Computed values

HSE06 predicts that MgSc2Cd [Fm-3m, cubic] (on the lattice of MgSc2In) has a calculated E_gap of 0.00 eV.
HSEsol gives BaCO3 [R3m, rhombohedral] (+1% biaxial strain in the (0001) plane, other dimensions held) a calculated E_gap of 6.31 eV.
TASK gives ScVO4 [I41/amd, tetragonal] (on the lattice of DyVO4) a calculated E_gap of 3.39 eV. Experiment gives unstrained ScVO4 (I41/amd) an optical gap of 3.49 eV (77 K, lowest band of the luminescence excitation spectrum).
PBEsol0 predicts that SnS2 [R-3m, rhombohedral] (+1.5% uniaxial strain along [1-100]) has a calculated E_gap of 2.75 eV. When unstrained SnS2 (P-3m1) is measured, the band gap is 2.17 eV.
r2SCAN50 predicts that AlTe [R3m, rhombohedral] has a calculated E_gap of 3.42 eV.
HLE17 gives NS [P21/c, monoclinic] (remark: doubtful: a label or description may not fit the structure that was computed) a calculated E_gap of 3.02 eV.
PBEsol predicts that PtCu4 [I4/m, tetragonal] has a calculated E_gap of 0.00 eV.
r2SCAN+rVV10 predicts that coesite (SiO2) has a calculated E_gap of 6.51 eV. As measured, SiO2 (amorphous, fused silica) has a band gap of 8.9 eV.
HSE06 predicts that Li5InF8 [I-4m2] has a calculated E_gap of 7.57 eV.
HISS+SOC predicts that HfMoS4 [Pm] (remark: doubtful) has a calculated E_gap of 0.34 eV.
PBEsol gives Sr5CdO6 [C2/m] a calculated E_gap of 2.64 eV.
LDA gives Y6MoO12 [R-3, rhombohedral] (+3% uniaxial strain along [11-20]) a calculated E_gap of 2.30 eV.